First-principles data

When unstrained ClFSr (P4/nmm) is measured, the volume is 19.74 Å³/atom (diffraction). At the PET-MAD-S 1.6 (machine-learned potential) level, matlockite-type ClFSr (P4/nmm) (-2.4% isotropic strain within the (001) plane) shows an average volume per atom of 19 Å³ per atom.
According to PBEsol, CdO₆Ta₂ (C2/m) has an average volume per atom of 13 Å³ per atom.
According to PBE, Ba₃Sb (Fm3̄m) has an average volume per atom of 42 Å³ per atom.
As measured, unstrained Se2Sn (P-3m1) has a volume of 25.74 Å³/atom (diffraction). At the PBE+D3(BJ) level, CdI2-type Se₂Sn (-1% isotropic strain within the (0001) plane) shows an average volume per atom of 25 Å³ per atom.
Experiment gives GeTe (Fm-3m) at ambient pressure a volume of 27.16 Å³/atom (diffraction). According to r²SCAN+SOC, rock-salt GeTe (Fm-3m) (at 2 GPa) has an average volume per atom of 26 Å³ per atom.
Measurements on unstrained RbS2Y (R-3m) find a volume of 26.95 Å³/atom (302 K, diffraction). According to PBEsol, RbS₂Y (R3̄m) (-1% isotropic strain within the (112̄0) plane) has an average volume per atom of 26 Å³ per atom.
According to PET-OMat-S+D3(BJ) (machine-learned potential), Sn3GeSi2N8 (Pm) (-0.75% biaxial strain in the (010) plane) has an average volume per atom of 14 Å³ per atom.
According to PBEsol, C₃Ta₂Zr (P2/m) has an average volume per atom of 11 Å³ per atom.